[LAK] zinc-blende AlP in F-43m, +1% uniaxial strain along [111]: cell volume per atom = 21 Å^3/atom
[PBEsol] CdAlInSe4 in I-4: cell volume per atom = 26 Å^3/atom
[r2SCAN] hexagonal close-packed Lu, -1% uniaxial strain along [0001]: cell volume per atom = 29 Å^3/atom; vs measured: unstrained Lu (P63/mmc): volume = 29.50 Å³/atom (diffraction)
[LAK] Sr2PdO3 in Immm: cell volume per atom = 16 Å^3/atom; vs measured: volume = 15.10 Å³/atom (diffraction)
[PBEsol] In2AlN3 in I-4m2: cell volume per atom = 14 Å^3/atom
[PET-OMAD-S (machine-learned potential)] Al: cell volume per atom = 16 Å^3/atom; vs measured: volume = 16.41 Å³/atom (diffraction)
[LDA] GaBP2 in P3m1, +2.4% biaxial strain in the (0001) plane: cell volume per atom = 16 Å^3/atom
[PBE] antifluorite Li2S in Fm-3m: cell volume per atom = 16 Å^3/atom; vs measured: volume = 15.62 Å³/atom (diffraction)
[PET-OMat-S (machine-learned potential)] TaVN2 in Pmm2: cell volume per atom = 10 Å^3/atom
[MACE-MPA-0 (machine-learned potential)] PbGaSnH in P3m1: cell volume per atom = 22 Å^3/atom
[WC] CsCl-type TiRu: cell volume per atom = 14 Å^3/atom; vs measured: volume = 14.47 Å³/atom (diffraction)
[AM05] Au2AgSn in P-6m2: cell volume per atom = 21 Å^3/atom
[PBE+D3(BJ)] AlAs: cell volume per atom = 23 Å^3/atom; vs measured: volume = 22.67 Å³/atom (diffraction)
[PBE] 2H-Si, +0.8% uniaxial strain along [11-20]: cell volume per atom = 21 Å^3/atom; vs measured: unstrained Si (Fd-3m): volume = 20.02 Å³/atom (300 K, diffraction)
[PBE] GaAl2As2Sb in I-4m2: cell volume per atom = 26 Å^3/atom
[PBEsol] B2 LaIn: cell volume per atom = 30 Å^3/atom
[BLYP] CrB-type CaSi in Cmcm: cell volume per atom = 25 Å^3/atom; vs measured: volume = 24.22 Å³/atom (diffraction)
[PBE] fluorite-type AuIn2, -1% uniaxial strain along [110]: cell volume per atom = 25 Å^3/atom; vs measured: unstrained AuIn2 (Fm-3m): volume = 22.91 Å³/atom (diffraction)
[LDA] NbMo in Pm-3m: cell volume per atom = 16 Å^3/atom
[PET-OMAD-S (machine-learned potential)] MgO, -0.8% uniaxial strain along [001]: cell volume per atom = 9 Å^3/atom; vs measured: unstrained MgO (Fm-3m): volume = 9.34 Å³/atom (diffraction)
[PBEsol] LiF, +2% uniaxial strain along [001]: cell volume per atom = 8 Å^3/atom; vs measured: unstrained LiF (Fm-3m): volume = 8.17 Å³/atom (diffraction)
[GFN1-xTB (tight binding)] W7Ta in Pm-3: cell volume per atom = 17 Å^3/atom
[SevenNet-l3i5 (machine-learned potential)] MgZnSe2 in R-3m: cell volume per atom = 20 Å^3/atom
[PBEsol] sphalerite (ZnS): cell volume per atom = 19 Å^3/atom; vs measured: volume = 19.78 Å³/atom (diffraction)